Computed values

At the rigid-ion Morse (force field) level, ordered Mg₀.₅Zn₀.₅SnO₃ (space group R3) shows a bulk modulus of 149 GPa.
According to MACE-MPA-0 (machine-learned potential), AlScO₃ (space group P3m1) (at 4.5 gigapascals) has a volume of 11.1 Å³/atom. In the lab, AlScO3 (Pnma) at ambient pressure shows a volume of 9.30 Å³/atom (283 K, diffraction).
According to PBE+D3, AuAlO₂ (space group R-3m) (at 6 gigapascals) has a volume of 10.6 Å³/atom.
According to GGA-PBEsol, Pt₂Pd₃RuSi₃ (space group Pm) has a volume of 14.1 Å³/atom.
At the GGA-PBE level, SnGe (space group P63/mmc) shows an energy of formation of 0.19 eV/atom.
At the GGA-PBE level, cubic perovskite bismuth ferrite shows a density of states within about 0.2 eV of the Fermi level of 0.545 states/eV per atom, a spin polarisation near the Fermi level of -64.64 % and a largest spin moment on one atom of 2.404 μB. When BiFeO3 (perovskite, R3c) is measured, the ordered moment is 3.7 μB (for Fe, neutron diffraction).
According to SevenNet-0 (machine-learned potential), Sr₂PbTiO₆ (space group I4/m) has a lowest optical phonon at the zone centre (negative if imaginary) of -77.66 cm⁻¹.
According to GGA-PBE, SnSe2 (space group I-42d) has an elastic constant C33 of 21.24 GPa, an elastic constant C44 of 9.19 GPa, a Poisson's ratio (Hill average) of 0.247, a longitudinal speed of sound in a polycrystal of 2.021 km/s, a transverse speed of sound in a polycrystal of 1.172 km/s and an elastic Debye temperature of 118.8 K. In experiments on SnSe2 (1T, CdI2-type, P-3m1), the Debye temperature is 180 K (powder, calorimetric, low-temperature heat capacity).
At the GGA-PBE level, a two-dimensional (2D) nanosheet of CdCoBr₄ (under an in-plane biaxial strain of -2%) (remark: doubtful) shows an energy relative to the unstrained cell of 4.883 meV/atom.
According to GGA-PBEsol, InGa₅N₆ (space group Cm) (uniaxially strained by +1% along [100]) has a lattice constant a of 12.08 Å, a lattice constant b of 3.227 Å, a lattice constant c of 7.694 Å, a density of 6.288 g/cm³, a mean distance to the nearest neighbour of 1.960 Å and a shortest distance from Ga to its first shell of neighbours of 1.923 Å.
At the r²SCAN level, B20 RuGe (space group P2₁3) (at 8 gigapascals) shows a volume of 13.8 Å³/atom.
According to GGA-PBE, La₃Ti₂N₃O₄ (space group I-4m2) ((001)-plane biaxial strain: -4.5%) has an energy relative to the unstrained cell of 54.28 meV/atom and a mean in-plane stress, positive in tension of -14.77 GPa.
According to vdW-DF-cx, BiAsS₂ (space group P3m1) has a volume of 24.0 Å³/atom.
At the GGA-PBE level, Ti2SiGe (space group Pmmm) shows an energy of formation of -0.48 eV/atom.
According to GGA-PBEsol, In4ScBAs5N (space group P3m1) has an energy of formation of -0.05 eV/atom.
At the rev-vdW-DF2 level, Pt₃SSe₅ (space group P3m1) ((0001)-plane biaxial strain: +1%) shows a density of states within about 0.2 eV of the Fermi level of 0.225 states/eV per atom, an energy relative to the unstrained cell of 2.326 meV/atom and a mean in-plane stress, positive in tension of 1.738 GPa.
At the GW (G₀W₀@PBEsol) level, ordered Mg₀.₂₅Zn₀.₇₅O (space group P3m1) ((0001)-plane biaxial strain: -2%) shows a calculated band gap of 2.48 eV. As measured, Mg0.25Zn0.75O (alloy, wurtzite, P63mc) has a band gap of 3.8 eV (film, 300 K, optical absorption).
At the DFT-LDA level, ZrGe2SiO8 (space group Imm2) shows a volume of 9.6 Å³/atom.
At the DFT-LDA level, ordered Sb₂S₁.₅Te₁.₅ (space group C2/m) ((001)-plane biaxial strain: +2%) shows a volume of 28.6 Å³/atom.
According to GGA-PBE, ordered In₀.₅Sc₀.₂₅Al₀.₂₅N (space group Cm) (at the lattice parameters of In₂GaAlN₄) has a mean electron mass of 0.20 m_e.
According to r²SCAN, NiAs-type platinum monobismuthide has a density of states within about 0.2 eV of the Fermi level of 0.448 states/eV per atom and a mean Fermi velocity of 9.505 10⁵ m/s.
At the GW (G₀W₀@LDA) level, CuAu-ordered GaAs₀.₅P₀.₅ ((001)-plane biaxial strain: -1.5%) shows a calculated smallest direct gap of 1.696 eV. As measured, GaAs0.5P0.5 (alloy, F-43m) has a smallest direct gap of 2.04 eV (polycrystal, 1e+17 carriers per cm³, 300 K, electroreflectance).
According to GGA-PBE, Pt₆GaPb (space group P4/mmm) ((100)-plane biaxial strain: +0.5%) has a density of states within about 0.2 eV of the Fermi level of 0.530 states/eV per atom, an energy relative to the unstrained cell of 0.457 meV/atom and a mean in-plane stress, positive in tension of 0.888 GPa.
At the DFT-LDA level, FeHf₂NbO₈ (space group Cmm2) shows an energy of formation of -3.16 eV/atom.